PtBe₅ (F4̄3m) by r2SCAN meta-GGA -> volume per atom 8.8 Å³ per atom
Lu₃AuN (Pm3̄m) by r2SCAN meta-GGA -> volume per atom 19.5 Å³ per atom
CsAuO (Cmcm) by r2SCAN meta-GGA -> volume per atom 30.9 Å³ per atom [expt.: CsAuO (I4/mmm): volume = 26.54 Å³/atom (diffraction)]
HgTl2S (R-3m), no spin by r2SCAN+rVV10 -> volume per atom 29.0 Å³ per atom
La₂OsI₂ (P3̄m1) by GGA-PBE -> volume per atom 38.3 Å³ per atom
Cs₂AgMnF₆ (I4/mmm) by r2SCAN meta-GGA -> volume per atom 17.4 Å³ per atom
Zn₂Al₃Hf₂N₇ (R3m) by r2SCAN meta-GGA -> volume per atom 11.4 Å³ per atom
Sc₄Os₇Si₆ (Im3̄m) by r2SCAN meta-GGA -> volume per atom 15.1 Å³ per atom
KAs₄O₆I (P6/mmm) by r2SCAN+rVV10 -> volume per atom 18.1 Å³ per atom [expt.: volume = 18.35 Å³/atom (diffraction)]
NbTe₂I₂ (P1̄) by r2SCAN+rVV10 -> volume per atom 33.5 Å³ per atom
Li2NiTiO4 (Imma) by r2SCAN+U -> volume per atom 8.9 Å³ per atom
LuCoGe (Pnma) by r2SCAN meta-GGA -> volume per atom 16.7 Å³ per atom
LaTiO₃ (R3̄c) by GGA-PBE -> volume per atom 12.4 Å³ per atom [expt.: LaTiO3 (Pm-3m): volume = 12.05 Å³/atom (diffraction)]
Fe3VO6 (C2/m) by r2SCAN+U -> volume per atom 11.0 Å³ per atom
LaSi2 (P6/mmm) by r2SCAN meta-GGA -> volume per atom 21.7 Å³ per atom
ZnGaAsTe (Pmn21) by r2SCAN+rVV10 -> volume per atom 25.1 Å³ per atom
WMoCl6 (P312) by r2SCAN+U+rVV10 -> volume per atom 24.2 Å³ per atom
SrBeSbH (P3m1) by r2SCAN meta-GGA -> volume per atom 19.2 Å³ per atom
TlCuMnS₂ (P4/nmm) by r2SCAN meta-GGA -> volume per atom 21.6 Å³ per atom
Gd2Pt5S8 (P-4m2) by r2SCAN meta-GGA -> volume per atom 19.5 Å³ per atom
NH₄HCO₂ (Pc) by r2SCAN+rVV10 -> volume per atom 8.3 Å³ per atom
Na₂ZnPo₂ (Ibam) by r2SCAN+rVV10 -> volume per atom 30.2 Å³ per atom
Hf₃BN (P2₁/m) by GGA-PBEsol -> volume per atom 14.2 Å³ per atom
Ba₂TiO₄ (C2/m) by GGA-PBE -> volume per atom 18.1 Å³ per atom [expt.: Ba2TiO4 (P21/c): volume = 17.65 Å³/atom (diffraction)]